First-principles data

r2SCAN+rVV10 gives Cr2SnTe4 (space group I41/amd) (remark: doubtful: the moment doesn't fit the electron count, so bands are partly filled on this k-mesh) a maximum spin magnetic moment on a single atom of 3.518 Bohr magnetons.

hybrid DFT (HSE06) gives the (001) SnTi2 surface (space group Cmcm) (film 6.6 angstroms in thickness) (remark: doubtful: it includes the strain energy of another functional's geometry) a surface energy σ of 1.77 J/m^2.

hybrid DFT (HSE06) gives a neutral Pt vacancy in PtPdCu6 (space group P4/mmm) (32-atom cell, from the pure elements) (remark: doubtful: it includes the strain energy of another functional's geometry) an E_f of 1.82 eV.

hybrid DFT (HSE06) gives Ga5InAsSb5 (space group P3m1) a computed energy of the lowest unoccupied state relative to the highest occupied state of 0.038 eV.

SCAN+rVV10 predicts that Fe3Nb3SO11 (space group P1) (far pair) (remark: not the ground state) has a maximum spin magnetic moment on a single atom of 4.120 Bohr magnetons.

DFT-PBEsol predicts that a (001) film of Cu4NiPt4 (about 7 Å thick, orientation given in the ordered crystal's axes, with lithium in place of the outermost copper) has an electron work function of 4.26 eV.

DFT (r2SCAN) gives neutral Mg on the Al site in Al3IrMg2 (space group R-3m) (24-site supercell) a N(E) within ~0.4 eV of E_F of 0.315 states/eV per atom.

DFT-PBEsol predicts that Ru substituting for Fe in Fe2CoPt3Ni2 (space group Pmmm) (1 in 8) has a ΔE_sub of 1.08 eV.

DFT (r2SCAN) gives the (11-20) SnZnNb4C2 surface (space group P-6m2) (film 6.3 angstroms in thickness) a N(E) within ~0.2 eV of E_F of 0.677 states/eV per atom.

PBEsol+D3(BJ) predicts that a neutral B monovacancy in AlGa2BAs4 (space group R3m) (72-atom host supercell, chemical potentials taken from the elemental phases) (remark: doubtful: it includes the strain energy of another functional's geometry) has an E_f of 0.33 eV.

DFT (r2SCAN) predicts that Te substituting for As (site 4 of 4) in In6GaP3As4 (space group R3m) (1 in 16) (remark: doubtful) has a ΔE_sub of 0.61 eV.

HISS gives SnAgFrCl4F2 (space group C2) a volume of 30.2 Å3/atom.

MACE-MPA-0 (machine-learned potential) gives Ca6GaAl (space group I4/mmm) (remark: without LO-TO splitting) a highest Γ-point phonon frequency of 193 1/cm.

PET-MAD-S 1.6 (machine-learned potential) gives Ti2CSn (space group C2/m) a G_Hill of 74.89 GPa, a Young's modulus (Voigt–Reuss–Hill average) of 184.5 GPa, a c11 of 223.9 GPa, a c12 of 72.50 GPa, a c13 of 57.55 GPa and a c33 of 209.4 GPa. Experimentally, Ti2CSn (P63/mmc) has a shear modulus of 83.9 GPa and a Young's modulus of 207.4 GPa.

DFT (r2SCAN) gives Ba6S5Te (space group C2/m) a lattice parameter a of 8.010 Å, a lattice parameter b of 13.87 Å and a lattice parameter c of 7.999 Å.

PET-OMat-S (machine-learned potential) predicts that the (110) Au4PtY5 surface (space group P4/mmm) (film 7.5 angstroms in thickness) has a surface energy σ of 0.88 J/m^2.

PET-OMat-S (machine-learned potential) gives Ag replacing In in InTi2 (space group I4/mmm) (1-in-9 replacement) a ΔE_sub of 0.51 eV.

hybrid DFT (HSE06) gives Bi replacing Sb in a sheet of SbSe2 (1-in-12 replacement) an electron work function of 5.48 eV.

vdW-DF2 predicts that SrAuSn (space group Cmcm) has a N(E) within ~0.4 eV of E_F of 0.605 states/eV per atom.

hybrid DFT (HSE06) gives the (110) TaZr3Si2 surface (space group Fmm2) (film 11.3 angstroms in thickness) a computed band gap E_g of 0.00 eV.

DFT (r2SCAN) gives Ag substituting for Ir in Ta2NbIr (space group P42/mmc) (1 in 8) a lattice parameter a of 5.171 Å, a lattice parameter c of 5.116 Å, a mean dopant–neighbour distance over the 12 closest atoms of 2.919 Å and a ΔV_atom/V_atom of 0.559 %.

DFT (r2SCAN) predicts that a neutral In interstitial in Mg3Rh3In (space group R-3m) (28-atom cell, from the pure elements) has an E_f of -0.80 eV.

DFT (r2SCAN) predicts that a neutral W monovacancy (site 1 of 4) in W4Ta2CN5 (space group P3m1) (48-site supercell) has a N(E) within ~0.4 eV of E_F of 0.302 states/eV per atom.

EAM (force field) predicts that Ag5Pt3 (space group P4/mmm) has a G_Hill of 39.80 GPa, a Young's modulus (Voigt–Reuss–Hill average) of 108.2 GPa, a c11 of 222.5 GPa, a c12 of 88.43 GPa, a c13 of 106.3 GPa and a c33 of 135.2 GPa.

DFT (r2SCAN) predicts that Ti4C3Bi (space group R-3m) has a lattice parameter a of 3.175 Å and a lattice parameter c of 35.99 Å.

DFT-PBEsol predicts that a neutral In interstitial in Al6InP7 (space group I-4m2) (28-atom host supercell, chemical potentials taken from the elemental phases) has an E_f of 3.57 eV.

PBEsol+DMFT gives MgFe2P2O8 (space group P1) a highest long-lived on-site d-electron moment in the paramagnetic (PM) phase of 3.870 Bohr magnetons and a largest instantaneous d-electron local moment of 3.888 Bohr magnetons.

DD-RSH-CAM predicts that N substituting for O (site 1 of 3) in SrGa2O4 (space group Ama2) (1 in 24) has a computed energy of the lowest unoccupied state relative to the highest occupied state of 4.885 eV, a net spin magnetisation per cell of 1 Bohr magnetons and a maximum spin magnetic moment on a single atom of 0.691 Bohr magnetons.

hybrid DFT (HSE06) predicts that a neutral W monovacancy in ordered NbW0.5Mo1.5 (space group Cmmm) (36-atom host supercell, chemical potentials taken from the elemental phases) (remark: doubtful: it includes the strain energy of another functional's geometry) has an E_f of 5.11 eV.

PBEsol+DMFT gives Sb substituting for W (next to 6 Te) in W2V2S5Te3 (space group P3m1) (1 in 6) a highest long-lived on-site d-electron moment in the paramagnetic (PM) phase of 0.618 Bohr magnetons and a largest instantaneous d-electron local moment of 1.920 Bohr magnetons.

SOGGA gives the (100) surface of VO2 (space group I4/m) (5.0 Å film) an electron work function of 5.24 eV. In the lab, VO2 (P21/c) shows a work function of 4.81 eV.

HSE12 predicts that Au8AgZn5 (space group I-4) has a N(E) within ~0.4 eV of E_F of 0.227 states/eV per atom.